Simulation summary

r2SCAN meta-GGA gives orthorhombic caesium tetrabromozincate (space group Pnma) (uniaxially strained by +1% along [010]) a length of lattice vector a of 10.28 Å, a unit-cell edge length b of 7.826 Å, a c of 13.50 Å, a density of 3.981 g/cm³, an average nearest-neighbor distance of 2.777 Å and a shortest Zn–neighbor distance in the first coordination shell of 2.407 Å. As measured, Cs2ZnBr4 (Pnma) has a = 10.196, b = 7.77, c = 13.517 Å (diffraction, on the paper's own axes).
GGA-PBEsol predicts that rhombohedral indium aluminum nitride (In2Al3N5) (space group R3m) has a length of lattice vector a of 3.258 Å, a c of 40.46 Å, a density of 5.099 g/cm³, an average nearest-neighbor distance of 1.932 Å, a shortest Al–neighbor distance in the first coordination shell of 1.859 Å and a longest Al bond length in the first coordination shell of 1.972 Å.
GGA-PBE predicts that Sn3Si2GeO12 (space group P2) (at 2.5 GPa) has a length of lattice vector a of 5.848 Å, a unit-cell edge length b of 5.149 Å, a c of 8.372 Å, a density of 4.491 g/cm³, an average nearest-neighbor distance of 1.749 Å and a shortest Ge–neighbor distance in the first coordination shell of 1.763 Å.
DFT-LDA predicts that rhombohedral TaWCo3Cu intermetallic (space group R3m) (-0.5% equibiaxial strain in (0001)) has a length of lattice vector a of 4.663 Å, a c of 11.28 Å, a density of 14.19 g/cm³, an average nearest-neighbor distance of 2.433 Å, a shortest Cu–neighbor distance in the first coordination shell of 2.307 Å and a longest Cu bond length in the first coordination shell of 2.316 Å.